Simulation summary

We ran r2SCAN0 on YNiSb in F-43m, cubic and found that its V/N is 21 Å^3/atom. Experiment gives it a volume of 20.96 Å³/atom (diffraction).

When marcasite-type ruthenium diphosphide in Pnnm, orthorhombic is calculated with LDA, the V/N is 14 Å^3/atom. In the lab, it shows a volume of 14.42 Å³/atom (diffraction).

We ran r2SCAN0 on rocksalt lithium fluoride and found that its V/N is 8 Å^3/atom. In experiments on it, the volume is 8.17 Å³/atom (diffraction).

We ran LDA on B2 LaMg in Pm-3m, cubic and found that its V/N is 29 Å^3/atom. Experimentally, it has a volume of 31.05 Å³/atom (diffraction).

We ran r2SCANh on barium chromate(V) in R-3m, rhombohedral and found that its V/N is 16 Å^3/atom. Experimentally, it has a volume of 15.74 Å³/atom (diffraction).

We ran GGA-PBEsol on D022 TaPd3 in I4/mmm and found that its V/N is 15 Å^3/atom. Experiment gives it a volume of 15.01 Å³/atom (diffraction).

We ran HSEsol on Cs₂PdSe₈ in I4₁/acd, tetragonal and found that its V/N is 33 Å^3/atom.

We ran revPBE+D3 on SnGeS₃ in P2₁/c, monoclinic and found that its V/N is 23 Å^3/atom. In the lab, it shows a volume of 24.47 Å³/atom (diffraction).

We ran revPBE+D3 on aluminum molybdate in P2₁/c, monoclinic (remark: D3 may have made this false) and found that its V/N is 15 Å^3/atom.

We ran revPBE on C15 LuRh₂ in Fd-3m, cubic and found that its V/N is 18 Å^3/atom. Experiment gives it a volume of 16.58 Å³/atom (diffraction).

When alpha-bismuth niobate is calculated with PBE+D3, the V/N is 14 Å^3/atom. As measured, BiNbO4 (Pnna) has a volume of 13.83 Å³/atom (diffraction).

We ran MS2 on cubic strontium titanate and found that its V/N is 12 Å^3/atom. As measured, it has a volume of 11.91 Å³/atom (diffraction).

When KAl3(SO4)2(OH)6 in R-3m is calculated with r2SCAN+D4, the V/N is 9 Å^3/atom. As measured, KAl3(SO4)2(OH)6 (R-3m) has a volume of 9.42 Å³/atom (diffraction).

When manganese(II) bromide in P-3m1, trigonal is calculated with vdW-DF3-opt2, the V/N is 26 Å^3/atom.

We ran vdW-DF-cx on 2H-tungsten diselenide in P6₃/mmc, hexagonal and found that its V/N is 20 Å^3/atom. Experimentally, it has a volume of 20.26 Å³/atom (diffraction).

When Ba₉SrTi₁₀O₃₀ in P4, tetragonal is calculated with r²SCAN, the V/N is 13 Å^3/atom.

We ran GGA-PBEsol on Na₂CdGe₂Se₆ in Cc, monoclinic and found that its V/N is 27 Å^3/atom. As measured, it has a volume of 27.11 Å³/atom (296 K, diffraction).

When Ti3AlC2 in P63/mmc is calculated with rev-vdW-DF2, the V/N is 13 Å^3/atom.

When TiFe in Pm-3m, cubic is calculated with r2SCAN-L, the V/N is 13 Å^3/atom. Experimentally, it has a volume of 13.18 Å³/atom (diffraction).

We ran r2SCAN0 on L12 TmIn₃ and found that its V/N is 24 Å^3/atom. When TmIn3 (Pm-3m) is measured, the volume is 23.72 Å³/atom (diffraction).

We ran HSEsol on spinel mercury chromium selenide and found that its V/N is 22 Å^3/atom.

We ran PBE+D3 on EuAuSb in P63/mmc and found that its V/N is 25 Å^3/atom. When EuAuSb (P63/mmc) is measured, the volume is 26.70 Å³/atom (diffraction).

When orthorhombic calcium zirconate in Pnma, orthorhombic is calculated with GGA-PBE, the V/N is 13 Å^3/atom. Experimentally, CaZrO3 (Pnma) has a volume of 12.87 Å³/atom (diffraction).

When Sm2Ti2O5S2 in I4/mmm is calculated with B3LYP, the V/N is 16 Å^3/atom. Measurements on it find a volume of 15.22 Å³/atom (diffraction).